r2SCAN predicts that hcp Cd [P63/mmc] has an average volume per atom of 22.4 Å³/atom. Experiment gives it a volume of 21.59 Å³/atom (diffraction).
PBEsol gives monoclinic BaBiO3 [C2/m] (-2.4% (010) biaxial strain) an average volume per atom of 15.9 Å³/atom. In the lab, unstrained BaBiO3 (C2/m) shows a volume of 16.42 Å³/atom (diffraction).
PBE+D3 predicts that indium gallium aluminum arsenide (InGaAlAs3) [Cm] has an average volume per atom of 25.1 Å³/atom.
PET-OMat-S (machine-learned potential) gives lithium magnesium manganese oxide (Li2MgMn3O8) [R-3m] an average volume per atom of 10.3 Å³/atom.
PET-OMAD-S+D3(BJ) (machine-learned potential) predicts that lithium scandium sulfide (LiScS2) [R-3m] has an average volume per atom of 16.4 Å³/atom.
PET-OMat-S (machine-learned potential) predicts that Fe2OSe [Cmmm] (+2% (001) biaxial strain) has an average volume per atom of 16.0 Å³/atom.
PET-OMat-S (machine-learned potential) predicts that vanadium chromium selenide (VCrSe2) [C2/m] (uniaxial strain ε = -2.4% along [010]) (remark: doubtful: it relaxed to a cell whose proportions differ from the given one's by over 8%) has an average volume per atom of 17.7 Å³/atom.
PBEsol+D3(BJ)+U predicts that ZnCdTe2 [P-4m2] (+1.2% biaxial strain in the (001) plane) has an average volume per atom of 29.9 Å³/atom.
rev-vdW-DF2 gives FePS3 [C2/m] (remark: not the ground state) an average volume per atom of 18.8 Å³/atom. Experimentally, FePS3 (C2/m) has a volume of 19.57 Å³/atom (diffraction).
PBE gives hexagonal close-packed Cu (at a pressure of 9 GPa) an average volume per atom of 11.4 Å³/atom. Experimentally, Cu (Fm-3m) at ambient pressure has a volume of 11.58 Å³/atom (diffraction).
PBEsol predicts that A15 Nb3Ga [Pm-3n] has an average volume per atom of 16.8 Å³/atom. Experiment gives it a volume of 17.21 Å³/atom (diffraction).
PET-OMat-S (machine-learned potential) predicts that InGaAl4Sb6 [P3m1] (-0.8% biaxial strain in the (0001) plane) has an average volume per atom of 30.8 Å³/atom.
PBEsol predicts that gallium aluminum nitride (Ga5AlN6) [R3] (-0.8% (0001) biaxial strain) has an average volume per atom of 11.1 Å³/atom.
PBEsol gives Sn2Ge5Si [Ama2] an average volume per atom of 25.2 Å³/atom.
r2SCAN predicts that magnesium zinc sulfide (MgZn4S5) [R3m] (uniaxial strain ε = -2.4% along [11-20]) has an average volume per atom of 19.9 Å³/atom.
LDA gives cadmium bismuth selenide (Cd2Bi2Se5) [P-3m1] an average volume per atom of 24.8 Å³/atom.
revTPSS gives PbSi3C4 [P3m1] an average volume per atom of 12.1 Å³/atom.
r2SCAN gives lutetium nickel silicide (Lu2Ni3Si5) [Ibam] an average volume per atom of 14.4 Å³/atom.
PBEsol gives Zn3S2Se [P3m1] (-4.5% (0001) biaxial strain) an average volume per atom of 19.0 Å³/atom.
r2SCAN predicts that Li6NI3 [I4/m] has an average volume per atom of 21.6 Å³/atom.
PBEsol predicts that TiHfCN [P4/mmm] (-1.6% biaxial strain in the (100) plane) has an average volume per atom of 10.6 Å³/atom.
PET-MAD-S 1.6 (machine-learned potential) predicts that K2Au4CdS4 [Ibam] (+0.5% biaxial strain in the (010) plane) has an average volume per atom of 25.2 Å³/atom. In experiments on unstrained K2Au4CdS4 (Ibam), the volume is 24.60 Å³/atom (diffraction).
PBEsol predicts that Al6P5As [P-4m2] (at a pressure of 3 GPa) has an average volume per atom of 20.2 Å³/atom.
PBE gives Pb4Sb2O [I4/mmm] an average volume per atom of 29.8 Å³/atom.
PBE gives ScGaO3 [C2/m] (-2.4% biaxial strain in the (010) plane) an average volume per atom of 11.8 Å³/atom.
PET-MAD-S 1.6 (machine-learned potential) gives zirconium titanium hydride (ZrTiH2) [Pm] (+1.5% (001) biaxial strain) an average volume per atom of 11.7 Å³/atom.
r2SCAN predicts that Nb [Im-3m] has an average volume per atom of 18.0 Å³/atom. When it is measured, the volume is 17.98 Å³/atom (diffraction).
MACE-MPA-0 (machine-learned potential) gives cesium mercury selenide (CsHgSe) [Cmcm] (remark: doubtful: it relaxed to a cell whose proportions differ from the given one's by over 8%) an average volume per atom of 46.3 Å³/atom.
PBE gives GaInAsSb [P3m1] (+1.5% (0001) biaxial strain) an average volume per atom of 30.6 Å³/atom.
PET-MAD-S 1.6 (machine-learned potential) predicts that zinc-blende InSb [F-43m] (-1.2% uniaxial strain along [111]) has an average volume per atom of 34.8 Å³/atom. In experiments on unstrained InSb (F-43m), the volume is 33.85 Å³/atom (diffraction).
PBE gives hafnium oxide (HfO2) [Pbca] (at a pressure of 8 GPa) an average volume per atom of 11.4 Å³/atom. Measurements on HfO2 (Pbca) at ambient pressure find a volume of 11.04 Å³/atom (diffraction).
PBEsol gives Hf6CN5 [C2/m] an average volume per atom of 11.5 Å³/atom.